AsSc₃Te₂ (No. 15) | PET-OMAD-S (machine-learned potential) | modulus of rigidity (Hill average) 42.70 GPa | E_Hill 107.4 GPa | Poisson's ratio (Voigt–Reuss–Hill average) 0.258 | isotropic aggregate V_P 4.816 km/s | transverse acoustic velocity v_T in polycrystalline form 2.750 km/s | Debye temperature from elastic wave velocities 320.9 K
AgCo₃Ni₂ (112̄0) surface (No. 187), 3.8 Å thick film | PET-OMat-S (machine-learned potential) | surface energy 1.93 J m⁻²
BiPd₂Te₃ (No. 164), P_Te, 1-in-18 replacement | TM (remark: doubtful: it includes the strain energy of another functional's geometry) | energy of substitution 0.78 eV
Ba₃N₃Ru (0001) surface (No. 176), 10.9 Å thick film | HSE06 (remark: doubtful: the gap is so narrow that the bands may be crossed or inverted) | calculated direct gap E_g,dir 0.086 eV
FeMnS₃ (0 1 0) surface (No. 11), 6.5 Å thick film | HSEsol | maximum site-projected spin moment 3.275 μ_B
stibnite antimony sulfide (No. 62), Si_Sb (3-fold site), 1-in-16 replacement | HSE06+D3(BJ) (remark: doubtful: it includes the strain energy of another functional's geometry) | energy of substitution 0.48 eV
NpB₁₂ (neptunium dodecaboride) (No. 225), (0 0 1)-oriented surface, 11.1 Å thick film | LDA | calculated VBM–CBM gap 0.00 eV
Ta2NiPd3Au2 (C222) | PBEsol | cell volume per atom 15.1 A^3/atom
Al₃Ga₂In₂Sb₇ (No. 1), Sb_Al⁰ (site 2 of 3), 28-atom cell, μ_i = μ_i(pure element) | PBEsol | ΔE_f 1.60 eV
NiO₂Pt, slab model of the (112̄0) surface, around 7 Å in thickness, indices relative to the ordered structure's axes, outermost Ni exchanged for Cr | HSE06 | WF 4.30 eV
Au₅Pd₄ (1 0 0) surface (No. 139), 4.3 Å thick film | PBEsol | WF 4.96 eV
Br₃InMn (No. 62) | HSE06 | calculated largest gap near E_F 2.738 eV | calculated E_LUMO − E_HOMO 2.738 eV | maximum site-projected spin moment 4.649 μ_B
cubic magnesium peroxide, Ag_Mg, 1-in-16 replacement | OFR2 | calculated largest gap near E_F 2.738 eV | calculated E_LUMO − E_HOMO 0.000 eV; vs expt.: MgO2 (Pa-3): optical gap = 4.41 eV (nanostructure, UV-Vis absorption)
AsCdNa (No. 62) | r2SCAN+rVV10+SOC (remark: doubtful: it includes the strain energy of another functional's geometry) | enthalpy of formation -0.49 eV atom⁻¹
Ca₆Cu₂NiRh (No. 6) | r²SCAN | cell volume per atom 25.0 A^3/atom
I₂Pb₃S₂, slab model of the (110) surface, approximately 12 Å thick, indexed in the unit cell of the ordered structure | SCAN+rVV10 | IP 5.56 eV